DFT results

Formula; Space group; Case; Theory; Remark; Result; experimental value
Cs5AgO2Te; P4/mmm; neutral Ag vacancy, 36-atom cell, from the pure elements; r²SCAN+D4; -; defect formation energy 2.0 eV; -
orthorhombic CaLiSb; Pnma; (001) face, thickness t = 8.2 Å; GGA-PBEsol; -; surface energy 0.8 J/m²; -
monoclinic In3PAsSb; Pm; -; PET-MAD-S 1.6+D3(BJ) (machine-learned potential); -; "shear modulus (Hill average) 24.51 GPa; Young's modulus (Hill average) 64.08 GPa; Poisson's ratio (Hill average) 0.307; Vickers hardness (empirical estimate) 3.701 GPa"; -
rhombohedral LuHCl; R-3m; freestanding sheet, 2-layer; rVV10; -; work function 3.4 eV; -
monoclinic tantalum diarsenide; C2/m; -; HISS; -; calculated gap between filled and empty levels 0.000 eV; -
tetragonal Zr4ScN4; I4/m; -; r²SCAN; -; "lattice constant a 7.266 Å; lattice constant c 4.569 Å; density 6.413 g/cm³; mean distance to the nearest neighbour 2.199 Å; shortest distance between two atoms 2.188 Å"; -
rhombohedral LaRbS2; R-3m; neutral V_S defect, 28-atom supercell; r²SCAN0; -; "calculated widest gap near the Fermi level 3.436 eV; net spin moment of the cell 0.000 μB; largest spin moment on one atom 0.000 μB"; LaRbS2 (R-3m): band gap = 3.84 eV (doped, band edge in photoluminescence excitation)
tetragonal ZnPd8Mg2; P4/mmm; -; GGA-PBEsol; -; "density of states within about 0.4 eV of the Fermi level 0.732 states/eV per atom; shear modulus (Hill average) 40.40 GPa; Young's modulus (Hill average) 111.0 GPa; elastic constant C11 176.7 GPa; elastic constant C12 132.1 GPa; elastic constant C13 134.6 GPa"; -
hexagonal MoNbN2; P63/mmc; -; PET-MAD-S 1.6 (machine-learned potential); without LO-TO splitting; top optical phonon 632 cm⁻¹; -
WMo3S6Te2; P3m1; Re substituting for Mo (site 1 of 3), 1 in 9; r²SCAN; doubtful: it includes the strain energy of another functional's geometry; substitution energy 1.8 eV; -
tetragonal HgCuAgGeSe4; I-4; In_Hg defect, substitution level 1/4; HSE; -; calculated gap between filled and empty levels 0.000 eV; -
BaRhAg2In4; R-3m; (11-20) surface, 11.5 Å film; r²SCAN; -; surface energy 0.6 J/m²; -
trigonal CdPb2Se2Te; P-3m1; (11-20) face, thickness t = 8.6 Å; MACE-MPA-0 (machine-learned potential); -; surface energy 0.1 J/m²; -
trigonal zinc hexafluorotitanate; P-31c; neutral V_Zn defect, pure-element reservoirs, 48-atom supercell; GGA-PBEsol; -; defect formation energy 8.9 eV; -
trigonal Cu2AsCl; P3m1; (11-20) face, thickness t = 10.0 Å; BLYP; doubtful; density of states within about 0.2 eV of the Fermi level 0.337 states/eV per atom; -
TiW2; I4/mmm; (101) surface, 11.9 Å film; r²SCAN; -; work function 4.0 eV; -